Computed values

[DFT (r2SCAN)] ordered Zr₀.₅Ti₀.₅Zn₃ in P6̄m2: volume = 15.3 Å³/atom
[r2SCAN+U] Sr2YCu2CoO7 in Fmmm: volume = 12.9 Å³/atom; vs experiment: Sr2YCu2CoO7 (Ima2): volume = 12.93 Å³/atom (diffraction)
[DFT (r2SCAN)] K2PbAs2O7 in R32: volume = 17.9 Å³/atom
[DFT (r2SCAN)] K2Ti2O3Se2 in C2/m: volume = 20.3 Å³/atom